We ran GGA-PBEsol on GaZn [P-6m2] (on the lattice of CdZn) and found that its mean NN distance is 2.919 Å and its avg. NN distance at the Ga site (12 neighbors) is 2.924 Å. We ran r²SCAN on cubic cadmium(II) telluride (+1% equibiaxial strain in (111)) and found that its average volume per atom is 36 Å3/atom. As measured, unstrained CdTe (F-43m) has a volume of 34.01 Å³/atom (diffraction).